First-principles data

| Formula | Symmetry | System | Functional | Remark | Mean atomic volume [A^3/atom] | measured |
|---|---|---|---|---|---|---|
| ordered InSe0.5S0.5 | No. 187 | - | SevenNet-0+D3(BJ) (machine-learned potential) | - | 28 | - |
| MnTaB2 | No. 38 | +1.5% biaxial strain parallel to (010) | PBEsol | - | 10 | - |
| rhombohedral silver tantalate | No. 161 | - | MACE-MPA-0 (machine-learned potential) | - | 13 | volume = 12.10 Å³/atom (diffraction) |
| Zn3CdMg2O6 | No. 8 | - | MACE-MPA-0 (machine-learned potential) | - | 13 | - |
| BiCu2Sb | No. 187 | -1% biaxial strain parallel to (0001) | PET-OMAD-S (machine-learned potential) | - | 20 | - |
| HfZr4CN4 | No. 160 | - | MACE-MPA-0 (machine-learned potential) | - | 12 | - |
| ZrNb3 | Cmmm | -2.4% biaxial strain in the (001) plane | ADP (force field) | doubtful: it relaxed to a cell whose proportions differ from the given one's by over 8% | 18 | - |
| Al4WTi | No. 38 | - | r²SCAN | - | 15 | - |
| Zr2SrPbO6 | No. 123 | - | PBEsol | - | 14 | - |
| PtNi2Si6 | P-3m1 | - | SevenNet-0 (machine-learned potential) | - | 14 | - |
| V2Ti5C2N5 | No. 160 | -3% biaxial strain parallel to (0001) | PBE | - | 9 | - |
| Nb2SrPbO6 | No. 123 | +1.2% biaxial strain parallel to (001) | r²SCAN | - | 13 | - |
| Cd4Mg3ZnTe8 | I-4m2 | at 1.5 GPa | MACE-MPA-0+D3(BJ) (machine-learned potential) | - | 32 | - |
| h-BN | P63/mmc | +1.5% uniaxial strain along [1-100] | LDA | - | 9 | unstrained BN (P63/mmc): volume = 9.04 Å³/atom (diffraction) |
| GaInSc2S6 | No. 8 | -1% biaxial strain parallel to (001) | PET-OMat-S (machine-learned potential) | - | 22 | - |
| ordered Sc0.5Al0.5N | No. 33 | - | r²SCAN | - | 12 | - |
| ordered Sn0.25Si0.75 | No. 160 | +1.5% strain applied along the [11-20] axis | PET-OMAD-S (machine-learned potential) | - | 23 | - |
| Al8Cu3Ni2Co3 | No. 25 | - | SevenNet-0 (machine-learned potential) | - | 12 | - |
| Sn5Si9 | Imm2 | - | MACE-MPA-0 (machine-learned potential) | - | 25 | - |
| MnLiAs | No. 129 | - | PET-OMat-S (machine-learned potential) | - | 15 | - |
| rock-salt hafnium nitride | No. 225 | +1.5% biaxial strain parallel to (001) | MACE-MPA-0 (machine-learned potential) | - | 12 | unstrained HfN (Fm-3m): volume = 11.53 Å³/atom (diffraction) |
| Cu2NiCo | No. 99 | - | SevenNet-l3i5 (machine-learned potential) | - | 11 | - |
| ZnMg5O6 | No. 164 | - | LDA | - | 9 | - |
| ordered Sn1.5Ge1.5N4 | No. 6 | - | PBEsol | - | 14 | - |
| ordered Sr0.5Ca0.5Pt5 | No. 191 | - | r²SCAN | - | 18 | - |
| Co2Pt2Fe3Mn | No. 47 | - | PET-OMat-S (machine-learned potential) | - | 13 | - |
| PbBaF2Cl2 | No. 166 | - | PBE | - | 27 | - |
| Al7Ga2P3As6 | Cm | -4.5% uniaxial strain along [100] | GFN1-xTB (tight binding) | - | 21 | - |
| tungsten diphosphide | No. 12 | - | PBE | - | 15 | volume = 14.60 Å³/atom (diffraction) |
| wurtzite cadmium sulfide | No. 186 | -0.8% strain applied along the [11-20] axis | Stillinger-Weber (force field) | - | 25 | unstrained CdS (P63mc): volume = 25.12 Å³/atom (diffraction) |
| BiInLi2 | No. 225 | P = 2 GPa | r²SCAN | - | 21 | - |
| ordered GaAs0.875P0.125 | No. 156 | - | PET-MAD-S 1.6+D3(BJ) (machine-learned potential) | - | 22 | - |